formula & space group & case & theory & remark & result & measured \\
\hline
tetragonal NiNa2Cl5 & I4mm & - & HISS & doubtful: it relaxed to a cell whose proportions differ from the given one's by over 8% & lowest zone-centre optic mode frequency (negative when imaginary) -66.86 cm^-1 & - \\
RuAgCu2 & P2/m & - & DFT-LDA & - & volume 13.0 Å^3/atom & - \\
cubic CuV3N & Pm-3m & - & hybrid DFT (HSE06) & - & lowest zone-centre optic mode frequency (negative when imaginary) 188.2 cm^-1 & - \\
Cr5Cu & P4/mmm & - & SevenNet-l3i5 (machine-learned potential) & - & volume 11.8 Å^3/atom & - \\
monoclinic ZnCdMg4S6 & P2/m & at 4 GPa & DFT (PBEsol) & - & electron band mass 0.31 mₑ & - \\
monoclinic ZrS2O8 & C2/m & using the PtS2O8 cell parameters & HSE06+BSE & - & Eb (lowest direct exciton) 1.917 eV; lowest dipole-allowed exciton energy 4.195 eV; photon energy at which the absorption coefficient reaches 10 μm⁻¹ 4.300 eV; power reflection coefficient at 589 nm 8.166 %; refractive index at 589 nm 1.800 & - \\
C2H2N2O & Pnma & - & r2SCAN+D3(BJ) & - & volume 10.8 Å^3/atom & - \\
Na3SbCo2O6 & C2/m & spins parallel & DFT (PBEsol) & - & unit-cell edge length a 5.393 Å; unit cell dimension b 9.072 Å; c-axis length 5.634 Å; theoretical density 5.134 g cm⁻³; average nearest-neighbor distance 2.114 Å & Na3SbCo2O6 (C2/m): a = 5.371, b = 9.289, c = 5.653 Å (single crystal, 297 K, single-crystal X-ray diffraction, on the paper's own axes) \\